Calculated properties

According to DFT (r2SCAN), O5PRbTi (Pna21) has a computed lowest direct band-gap energy E_dir of 3.546 eV. Measurements on it find an optical gap of 3.35 eV (along b, polarized transmission).
According to hybrid DFT (HSE06), Ag4Cd2GeS8Si (Pm) (-1% (001) biaxial strain) has a computed lowest direct band-gap energy E_dir of 2.076 eV, an energy difference ΔE with respect to the unstrained lattice of 1.206 meV atom⁻¹ and a mean in-plane normal stress in the tension-positive convention of -0.783 GPa.
According to revPBE0, Ac2HfN2Te2 (I4/mmm) has a computed lowest direct band-gap energy E_dir of 2.208 eV and a median photon energy hν for optical transitions of 6.191 eV.
According to DFT (PBEsol), wurtsalt N2ZnZr (P3m1) has a computed lowest direct band-gap energy E_dir of 2.642 eV.
According to hybrid DFT (HSE06), Pb2Te3 (P1) has a computed lowest direct band-gap energy E_dir of 1.236 eV.
According to hybrid DFT (HSE06), KTe (Pbam) has a computed lowest direct band-gap energy E_dir of 1.593 eV.
At the DD-r²SCANH level, C18H8N4O2 (C2/m) (under 1.5 GPa) shows a computed lowest direct band-gap energy E_dir of 3.646 eV.
At the HSE12 level, S (Pnnm) (+0.8% (010) biaxial strain) shows a computed lowest direct band-gap energy E_dir of 3.737 eV.
According to DD-RSH-CAM, Br2Cl2Ge (C2/c) (under 3 GPa) has a computed lowest direct band-gap energy E_dir of 5.984 eV.
At the HSEsol level, Hf2Se6Ti (C2/m) shows a computed lowest direct band-gap energy E_dir of 0.658 eV.
According to hybrid DFT (HSE06), PbO (Fm-3m) (on the lattice of BaO) has a computed lowest direct band-gap energy E_dir of 0.620 eV. In the lab, unstrained PbO (P4/nmm) shows a smallest direct gap of 2.84 eV (300 K, optical absorption).
According to hybrid DFT (HSE06), N2Sr3 (C2/m) (-1.5% uniaxial strain parallel to [100]) has a computed lowest direct band-gap energy E_dir of 1.706 eV.
According to HSE06+D3, α-nitrogen (N) (remark: doubtful: the pseudopotential, basis or grid may have caused an error) has a computed lowest direct band-gap energy E_dir of 9.608 eV and a hole effective mass (harmonic mean over directions) of 9.106 m0. Measurements on N2 (Pa-3) find an optical gap of 8.5 eV (film, 6 K, VUV absorption).
According to hybrid DFT (HSE06), FGeSr (R-3m) (applied [1-100]–[11-20] shear of +4.5%) has a computed lowest direct band-gap energy E_dir of 1.049 eV, an energy difference ΔE with respect to the unstrained lattice of 4.966 meV atom⁻¹ and a τ_shear of 1.678 GPa.
At the r²SCAN+D3(BJ) level, CS2 (Cmce) shows a computed lowest direct band-gap energy E_dir of 3.240 eV.
According to hybrid DFT (HSE06), Au2Li2SSe (C2/m) (+0.5% (010) biaxial strain) has a computed lowest direct band-gap energy E_dir of 2.478 eV, an energy difference ΔE with respect to the unstrained lattice of 0.259 meV atom⁻¹ and a mean in-plane normal stress in the tension-positive convention of 0.222 GPa.
According to GW (G0W0@HSE06), Cu2S2SiTe (Imm2) has a computed lowest direct band-gap energy E_dir of 1.794 eV.
According to hybrid DFT (HSE06), Be2MgS5Zn2 (R3m) (-3% biaxial strain in (10-10), no Poisson relaxation) has a computed lowest direct band-gap energy E_dir of 4.272 eV, an energy difference ΔE with respect to the unstrained lattice of 22.67 meV atom⁻¹ and a mean in-plane normal stress in the tension-positive convention of -6.466 GPa.
According to DFT (r2SCAN), AsAuO6Sr2 (C2/m) (+0.75% (010) biaxial strain) has a computed lowest direct band-gap energy E_dir of 1.922 eV.
At the LMBJ level, Na2O4Te (I4/mmm) shows a computed lowest direct band-gap energy E_dir of 3.800 eV.
At the HSE12s level, AsBe2Ge2P3 (C2) shows a computed lowest direct band-gap energy E_dir of 1.790 eV.
According to DD-RSH-CAM, C4H6O (C2/c) has a computed lowest direct band-gap energy E_dir of 8.182 eV.
According to hybrid DFT (HSE06), Mo4S2Se3Te3 (Pm) has a computed lowest direct band-gap energy E_dir of 1.480 eV.
According to hybrid DFT (HSE06), BaLi2SSe2SnTe (Cm) has a computed lowest direct band-gap energy E_dir of 2.309 eV.